DFT results

formula & symmetry & case & experiment & method & volume [Å³/atom] \\
\hline
WZ indium(III) phosphide & - & +0.5% uniaxial strain along [1-100] & unstrained InP (F-43m): volume = 25.27 Å³/atom (diffraction) & MACE-MPA-0 (machine-learned potential) & 26.7 \\
tetragonal germanium oxide (GeO2) & I4/m, tetragonal & - & GeO2 (P42/mnm): volume = 9.20 Å³/atom (diffraction) & DFT-PBEsol & 11.5 \\
trigonal tin diiodide (SnI2) & P3m1, trigonal & - & - & r²SCAN+rVV10 & 40.7 \\
Cs3K2AgSb2 & R-3m & - & - & rVV10 & 41.8 \\
tetragonal Mg-Ir-Ag compound Mg3Ir2Ag & P4/mmm, tetragonal & - & - & BEEF-vdW & 16.4 \\
hexagonal C2N3Nb2W3 & P-6m2, hexagonal & - & - & DFT-PBEsol & 10.4 \\
hexagonal AgCuGa2O4 (silver copper gallium oxide) & P-6m2, hexagonal & at 1.5 GPa & - & DFT-r2SCAN & 11.3 \\
orthorhombic GeNbSiV & Pmm2, orthorhombic & - & - & DFT-r2SCAN & 15.1 \\
cubic NiAgTe (nickel silver telluride) & F-43m, cubic & - & - & DFT-r2SCAN & 18.9 \\
rhombohedral calcium chloride (CaCl2) & R-3m, rhombohedral & - & CaCl2 (Pnnm): volume = 28.09 Å³/atom (diffraction) & DFT (LDA) & 25.1 \\
hexagonal Ag-Sn compound Ag5Sn & P-62m, hexagonal & - & - & r²SCAN+D3(BJ) & 17.8 \\
Ta2W4Nb & R-3m & - & - & PET-OMat-S (machine-learned potential) & 16.9 \\
tetragonal AsLiNa2Se4 & I-4, tetragonal & - & - & DFT-r2SCAN & 25.8 \\
Ni2Ga2Ge & C2/m & - & - & SevenNet-0 (machine-learned potential) & 14.2 \\
monoclinic Cd2MgSTe2 & Cm, monoclinic & - & - & PET-OMAD-S (machine-learned potential) & 30.3 \\
cubic Ag-Zn compound Ag3Zn & Pm-3m, cubic & - & - & PET-OMat-S (machine-learned potential) & 17.0 \\
tetragonal Zr-Ru compound Zr5Ru3 & P4/mmm, tetragonal & -1.5% uniaxial strain along [110] & - & r²SCAN+SOC & 18.5 \\
tetragonal Co-Cu-Al compound Co3CuAl2 & P4mm, tetragonal & - & - & BEEF-vdW & 11.9 \\
tetragonal SrMgO2 (strontium magnesium oxide) & P4/nmm, tetragonal & - & - & DFT-PBEsol & 13.6 \\
rhombohedral Ba3PtAu2Sb3 (barium platinum gold antimonide) & R32, rhombohedral & - & - & DFT-r2SCAN & 31.0 \\
Ti3RuAl2 & P4/mmm & - & - & DFT-HSE06 & 15.2 \\
β-lead monoxide & - & - & volume = 19.08 Å³/atom (diffraction) & r²SCAN+rVV10 & 19.2 \\
tetragonal Sr-Cd-Zn compound SrCdZn & P4/nmm, tetragonal & - & - & DFT-r2SCAN & 27.3 \\
trigonal BeSSe3Zn3 & P3m1, trigonal & - & - & DFT-r2SCAN & 20.6 \\